Calculated properties

Task: estimate the LDA+U+SOC result for half-Heusler titanium cobalt antimonide in F4̄3m (remark: without LO-TO splitting).
Answer: maximum zone-center phonon frequency (no LO-TO splitting) 266 cm^-1
Measurements on TiCoSb (F-43m) find a highest zone-centre phonon of 264 cm⁻¹ (half-Heusler, 300 K, Raman spectroscopy).

Q: What does DFT-PBEsol give for Cs2InYBr6 in Fm-3m (on the lattice of Cs2NaYBr6) (remark: without LO-TO splitting)?
A: The maximum zone-center phonon frequency (no LO-TO splitting) is 217 cm^-1.